First-principles data

LDA predicts that AlSiTe3 in No. 162 has a volume of 28.0 Å³ per atom. PBEsol gives O2RbSc in No. 129 (under an applied pressure of 3 GPa) a volume of 16.6 Å³ per atom. Experiment gives O2RbSc (P63/mmc) at ambient pressure a volume of 14.63 Å³/atom (diffraction). PBEsol gives InLiS2 in No. 115 a volume of 22.3 Å³ per atom. As measured, InLiS2 (Pna21) has a volume of 22.43 Å³/atom (diffraction). HSE06 predicts that Y2Sc2AlN5 in R3m (+1% uniaxial strain along [1-100]) has a volume of 12.0 Å³ per atom. HSE06 predicts that CaGaTi in No. 129 has a volume of 23.4 Å³ per atom. vdW-DF3-opt2 gives MoNb3S8 in No. 160 a volume of 18.6 Å³ per atom. PET-OMAD-S (machine-learned potential) predicts that LiMg2 in No. 15 has a volume of 21.2 Å³ per atom. PBEsol predicts that PRbZn in No. 194 has a volume of 25.5 Å³ per atom. LDA predicts that Ag2BeGeSeTe3 in No. 1 (under biaxial strain of +3% in the (001) plane) has a volume of 25.8 Å³ per atom. CAM-B3LYP gives F6FeLa in No. 225 (under biaxial strain of -1.6% in the (110) plane) a volume of 19.1 Å³ per atom. r²SCAN gives Ca2Mg2Ag3AuZn2 in C2 a volume of 21.3 Å³ per atom. HSE06 predicts that Co3Pt2 in No. 166 has a volume of 13.7 Å³ per atom.